Task: estimate the r2SCAN+rVV10 result for a random alloy of Bi1.5Ru0.5Te3 (R-3m).
Answer: volume per atom 32 Å3/atom

Task: estimate the r2SCAN+rVV10 result for AgVO3·H2O (Pnma).
Answer: volume per atom 12 Å3/atom
Experiment gives it a volume of 12.87 Å³/atom (diffraction).

Task: estimate the r2SCAN result for a configurationally random alloy of VAl₀.₇₅Pt₂.₂₅ (I4/mmm, #139).
Answer: volume per atom 15 Å3/atom

Q: What does r2SCAN give for YbMn2Si2 (I4/mmm)?
A: The volume per atom is 17 Å3/atom.

Q: What does r2SCAN give for a configurationally random alloy of Au(Al₁₋ₓInₓ)₂ (x = 0.762) (Fm3̄m, #225)?
A: The volume per atom is 22 Å3/atom.

Q: What does r2SCAN+U give for indium manganite (P6₃/mmc, #194)?
A: The volume per atom is 12 Å3/atom.

Task: estimate the r2SCAN+rVV10 result for Ag₂HgSnTe₄ (I4̄2m, #121).
Answer: volume per atom 33 Å3/atom

Task: estimate the r2SCAN result for a random alloy of CaIr0.5Pt0.5O3 (Cmcm).
Answer: volume per atom 11 Å3/atom

Q: What does r2SCAN give for a configurationally random alloy of YₓLa₁₋ₓB₆ (x = 0.75) (Pm3̄m, #221)?
A: The volume per atom is 10 Å3/atom.

Q: What does r2SCAN+rVV10 give for ordered SrTe₀.₇₅S₀.₂₅ (P2/c, #13)?
A: The volume per atom is 35 Å3/atom.

Task: estimate the r2SCAN+rVV10 result for Ba₁₂RhPd₅ (C2/m, #12).
Answer: volume per atom 44 Å3/atom

Task: estimate the r2SCAN+rVV10 result for Sr₄Ir (Cmce, #64).
Answer: volume per atom 44 Å3/atom